{"compound": "Nb2O5 (diniobium pentoxide)", "space_group": "Pmmn", "lab value": "Nb2O5 (phase not stated): formation enthalpy = -1901 kJ/mol (298 K)", "method": "AM05", "formation energy [eV per atom]": -2.75}
{"compound": "Au4PbSnP4", "space_group": "Amm2", "system": "pressure: 1 GPa", "method": "DFT (r2SCAN)", "volume [A^3/atom]": 20.7}
{"compound": "Li2TaPO6", "space_group": "P4/m", "system": "pressure: 4 GPa", "method": "DFT (PBE)", "remark": "without LO-TO splitting", "highest Γ-point phonon frequency [cm-1]": 948}
{"compound": "PtPdTe2S2", "space_group": "P2/m", "method": "DFT (r2SCAN)", "formation energy [eV per atom]": -0.36}
{"compound": "Hf2Pt2Se3S5", "system": "two-dimensional crystal, +1.5% equibiaxial in-plane strain", "method": "AM05", "ionisation energy [eV]": 5.75}
{"compound": "Pd5NiGe3", "space_group": "Amm2", "system": "under uniaxial strain of +3.6% in the [010] direction, other dimensions fixed", "method": "DFT (PBEsol)", "⟨dNN⟩ [Å]": 2.481, "minimum distance from Ge to its nearest neighbors [Å]": 2.394, "maximum distance from Ge to its first-shell neighbors [Å]": 2.831}
{"compound": "Fe5Ni", "space_group": "Cmmm", "system": "ε_[100] = +0.5%, uniaxial", "method": "EAM (force field)", "ΔE vs. the undeformed cell [meV/atom]": 0.113, "σ (uniaxial, tension positive) [GPa]": 0.639}
{"compound": "Al2O3 (aluminum(III) oxide)", "space_group": "R-3", "system": "(0001)-plane biaxial strain: -4.5%, cell clamped out of plane", "method": "SevenNet-0 (machine-learned potential)", "ΔE vs. the undeformed cell [meV/atom]": 71.19, "mean in-plane stress σ∥ (positive = tensile) [GPa]": -30.18}
{"compound": "HfW2TiO8", "space_group": "Cmm2", "method": "DFT (PBE)", "N(E) within ~0.4 eV of EF [states/eV per atom]": 0.448}
{"compound": "MgCu2SnS4", "space_group": "I-4", "system": "ε_[001] = +0.75%, uniaxial", "method": "DFT (PBEsol)", "mean lateral strain ε_lat [%]": -0.308}
{"compound": "PdAuSn8", "space_group": "C222", "system": "ε_biax = +3% in the (100) plane", "method": "PET-OMAD-S (machine-learned potential)", "volume [A^3/atom]": 24.9}
{"compound": "HfGe2SiO8", "space_group": "Pmmm", "system": "ε_[001] = +0.5%, uniaxial", "method": "DFT (PBEsol)", "maximum distance from O to its first-shell neighbors [Å]": 2.033, "mean lateral strain ε_lat [%]": -0.042}
{"compound": "Zn3SiO5", "space_group": "P4/nmm", "system": "ε_biax = +0.5% in the (001) plane", "method": "PET-OMAD-S (machine-learned potential)", "ΔE vs. the undeformed cell [meV/atom]": 0.323, "mean in-plane stress σ∥ (positive = tensile) [GPa]": 0.976}
{"compound": "MoReS2Se2", "space_group": "P3m1", "method": "optB88-vdW", "N(E) within ~0.2 eV of EF [states/eV per atom]": 0.626}
{"compound": "La2O3 (lanthanum sesquioxide)", "space_group": "P-3m1", "lab value": "La2O3 (Ia-3): volume = 18.62 Å³/atom (diffraction)", "method": "DFT (PBE)", "volume [A^3/atom]": 16.7}
{"compound": "TiNiCu2Al8", "space_group": "P422", "system": "ε_biax = +1.2% in the (110) plane", "method": "DFT (PBEsol)", "calculated energy gap [eV]": 0.00}
{"compound": "Ag3CuAu8", "space_group": "C222", "method": "DFT (PBE)", "remark": "doubtful", "N(E) within ~0.4 eV of EF [states/eV per atom]": 0.280}
{"compound": "CoPd", "space_group": "P-6m2", "method": "DFT (PBEsol)", "volume [A^3/atom]": 12.8}
{"compound": "Mg6GeZnSe8", "space_group": "C2/m", "method": "MACE-MPA-0 (machine-learned potential)", "remark": "without LO-TO splitting", "highest Γ-point phonon frequency [cm-1]": 285}
{"compound": "VMoO5", "space_group": "P4/n", "lab value": "volume = 13.30 Å³/atom (diffraction)", "method": "DFT (r2SCAN)", "volume [A^3/atom]": 13.2}
{"compound": "Ge5Si", "space_group": "Imm2", "system": "ε_[100] = -1%, uniaxial", "method": "Tersoff (force field)", "remark": "without LO-TO splitting", "highest Γ-point phonon frequency [cm-1]": 428}
{"compound": "HfTe2 (hafnium(IV) telluride)", "space_group": "P-3m1", "system": "pressure: 4 GPa", "method": "DFT (LDA)", "volume [A^3/atom]": 25.5}
{"compound": "CrFe2", "space_group": "Fmmm", "method": "MEAM (force field)", "remark": "not the ground state", "volume [A^3/atom]": 11.8}
{"compound": "Be3CS", "space_group": "P3m1", "system": "ε_biax = -2.4% in the (0001) plane", "method": "HSE06@PBE", "calculated energy gap [eV]": 2.13}